| Formula | Space group | Case | Method | Remark | Highest optical phonon frequency at Γ [cm-1] | experiment |
|---|---|---|---|---|---|---|
| Al2PSb | R3m | +2.25% uniaxial strain along [0001], other dimensions held | r²SCAN | without LO-TO splitting | 418 | - |
| Al1 As2 Ga3 Sb2 | R3m | +1% [1-100] uniaxial strain | r²SCAN | without LO-TO splitting | 361 | - |
| VCuZn₆ intermetallic | P4/mmm | - | r²SCAN | without LO-TO splitting | 258 | - |
| LaPt₂Cu₂ intermetallic | P4/mmm | - | r²SCAN | without LO-TO splitting | 240 | - |
| NiSn intermetallic | P2₁/m | in the CuSn lattice | SevenNet-l3i5 (machine-learned potential) | without LO-TO splitting | 159 | - |
| YTeBr | Pmmn | +2% biaxial strain in the (001) plane | PET-MAD-S 1.6+D3(BJ) (machine-learned potential) | without LO-TO splitting | 190 | - |
| gallium chloride (GaCl₃) | P-1 | - | HSE06+D3 | without LO-TO splitting | 451 | - |
| B2PAs | I-42d | - | GGA-PBEsol | without LO-TO splitting | 789 | - |
| lanthanum palladium oxide (La₂Pd₂O₅) | P4₂/m | shear strain of +1.5% between the [001] and [110] directions | GGA-PBEsol | without LO-TO splitting | 556 | - |
| sodium indium tin fluoride (NaInSnF₆) | P312 | (0001)-plane biaxial strain: +1% | GGA-PBEsol | without LO-TO splitting | 517 | - |
| Ba1 C1 F2 Mg1 O3 | P6₃/m | - | GGA-PBEsol | without LO-TO splitting | 1464 | - |
| InTe | Fm-3m | -2.4% biaxial strain in the (111) plane | r²SCAN | without LO-TO splitting | 90 | - |
| Ca4PNBr2 | P2/m | - | GGA-PBEsol | without LO-TO splitting | 370 | - |
| CaPdAl6 | P4/mmm | -0.8% biaxial strain in the (001) plane | HISS | without LO-TO splitting | 416 | - |
| Ag1 F4 Sb1 | P4/mmm | - | r²SCAN | without LO-TO splitting | 373 | - |
| CaHP | Pnma | - | GGA-PBEsol | without LO-TO splitting | 2107 | - |
| lead germanide (PbGe₃) | Cmcm | - | r²SCAN | without LO-TO splitting | 260 | - |
| scandium bismuth sulfide (ScBiS₃) | R3c | - | PET-OMAD-S (machine-learned potential) | without LO-TO splitting | 330 | - |
| NbIrAgPt intermetallic | Pmmm | - | HSE | without LO-TO splitting | 205 | - |
| lead cadmium telluride (Pb₃CdTe₄) | Pmmm | (001)-plane biaxial strain: +2% | GGA-PBEsol | without LO-TO splitting | 113 | - |
| Br3 F1 | Cmc2₁ | - | PBEsol+D3 | without LO-TO splitting | 405 | - |
| indium gallium aluminum antimonide (In₂GaAl₂Sb₅) | R3m | - | r²SCAN | without LO-TO splitting | 321 | - |
| scandium titanium oxide (Sc₄TiO₈) | C2/m | (010) in-plane biaxial strain of +1.5%, no out-of-plane cell relaxation | r²SCAN | without LO-TO splitting | 698 | - |
| α-NiS | - | - | r²SCAN | without LO-TO splitting | 295 | NiS (R3m): highest zone-centre phonon = 370 cm⁻¹ (Raman) |